Computed values

Calculations on Na$_{2}$YScSe$_{2}$S$_{2}$ (space group P2/m, No. 10) with DFT-PBEsol yield a ΔE$_{f}$ of -1.74 eV per atom.
Calculations on HgZn$_{4}$Se$_{3}$Te$_{2}$ (space group R3m, No. 160) with PBEsol+D3 (remark: doubtful: it includes the strain energy of another functional's geometry) yield a ΔE$_{f}$ of -0.31 eV per atom.
Calculations on NbSe2IBr (space group P-1) with HSE06+D3(BJ) yield a ΔE$_{f}$ of -0.92 eV per atom.
Calculations on Zr$_{2}$Ti$_{3}$MoC$_{6}$ (space group P4/mmm, No. 123) with DFT (r2SCAN) yield a ΔE$_{f}$ of -0.80 eV per atom.
With DFT (r2SCAN), we obtain for WVC$_{2}$ (space group Pmm2, No. 25) a ΔE$_{f}$ of -0.17 eV per atom.
With MACE-MPA-0+D3(BJ) (machine-learned potential), we obtain for ordered Hg$_{0.25}$Zn$_{0.75}$S (space group P$\bar{4}$3m, No. 215) a ΔE$_{f}$ of -0.69 eV per atom.
Calculations on Al$_{2}$ScPd$_{2}$ (space group C2/m, No. 12) with DFT (r2SCAN) yield a ΔE$_{f}$ of -0.83 eV per atom.
With PET-OMAD-S+D3(BJ) (machine-learned potential), we obtain for P$_{2}$S$_{3}$ (space group P2$_{1}$/c, No. 14) (remark: doubtful: it relaxed to a cell whose proportions differ from the given one's by over 8%) a ΔE$_{f}$ of -0.27 eV per atom. Measurements on P2S3 (phase not stated) find a formation enthalpy of -19.2 kcal/mol (relative to white phosphorus).
With DFT (r2SCAN), we obtain for CdZn$_{2}$Se$_{3}$ (space group P31m, No. 157) a ΔE$_{f}$ of -0.80 eV per atom.
With DFT (r2SCAN), we obtain for InGa$_{3}$Al$_{2}$P$_{4}$As$_{2}$ (space group Cm, No. 8) a ΔE$_{f}$ of -0.53 eV per atom.
With DFT (r2SCAN), we obtain for NaCl-type MgTe a ΔE$_{f}$ of -0.98 eV per atom. In experiments on MgTe (P63mc), the formation enthalpy is -208 kJ/mol (powder, tabulated experimental enthalpy).
Calculations on Y$_{2}$HfO$_{5}$ (space group Cmcm, No. 63) with DFT (r2SCAN) yield a ΔE$_{f}$ of -3.83 eV per atom.
With AM05, we obtain for NbRhNi (space group I4mm, No. 107) (remark: doubtful: it includes the strain energy of another functional's geometry) a ΔE$_{f}$ of -0.32 eV per atom.
Calculations on Sc$_{2}$YN$_{3}$ (space group P$\bar{3}$m1, No. 164) with PET-OMAD-S (machine-learned potential) yield a ΔE$_{f}$ of -1.98 eV per atom.
Calculations on NaLiAl$_{2}$O$_{4}$ (space group R$\bar{3}$m, No. 166) (periodic 2/2 multilayer) with TM (remark: doubtful: it includes the strain energy of another functional's geometry) yield a ΔE$_{f}$ of -2.74 eV per atom.
With r²SCAN+SOC, we obtain for ordered Sn$_{0.125}$Ge$_{0.625}$Si$_{0.25}$ (space group I$\bar{4}$, No. 82) (remark: doubtful: it includes the strain energy of another functional's geometry) a ΔE$_{f}$ of 0.03 eV per atom.
Calculations on MgSnO$_{3}$ (space group R$\bar{3}$c, No. 167) with DFT (r2SCAN) yield a ΔE$_{f}$ of -2.21 eV per atom.
With DFT (LDA), we obtain for Zn3SnS4 (space group P4/mmm) a ΔE$_{f}$ of -0.67 eV per atom.
With DFT (r2SCAN), we obtain for Ba$_{3}$HfTiSnO$_{9}$ (space group P3m1, No. 156) a ΔE$_{f}$ of -3.18 eV per atom.
Calculations on NaLaIn2I6 (space group R3, #146) with PET-OMAD-S (machine-learned potential) yield a ΔE$_{f}$ of -1.07 eV per atom.
Calculations on NaSe$_{3}$ (space group Imm2, No. 44) with hybrid DFT (HSE06) yield a ΔE$_{f}$ of -0.40 eV per atom.
Calculations on Ba$_{4}$ZnCd$_{3}$Sn$_{4}$ (space group Imm2, No. 44) with DFT (r2SCAN) yield a ΔE$_{f}$ of -0.65 eV per atom.
Calculations on CaCrMnP$_{2}$ (space group I$\bar{4}$m2, No. 119) with DFT (LDA) (remark: doubtful: it includes the strain energy of another functional's geometry) yield a ΔE$_{f}$ of -0.79 eV per atom.
With PET-MAD-S 1.6 (machine-learned potential), we obtain for YRhH6 (space group R-3m) a ΔE$_{f}$ of -0.39 eV per atom.